Simulation summary

We ran HSE06@PBE on PbCdSTe (11-20) (R3m, no. 160) (slab thickness = 4.2 Å) and found that its calculated band gap is 2.4 eV.

We ran GGA-PBEsol on scheelite-type YVO<sub>4</sub> and found that its bulk modulus is 154 GPa. In the lab, it shows a bulk modulus of 138 GPa (powder, high-pressure XRD).

When Sc<sub>2</sub>InN<sub>3</sub> (001) (Cmcm, no. 63) (slab thickness = 6.8 Å) is calculated with HSE, the electron affinity χ is 2.1 eV.

We ran PET-OMAD-S (machine-learned potential) on Sc<sub>5</sub>GeSeS<sub>4</sub> (C2/m, no. 12) and found that its volume is 20 Å^3/atom.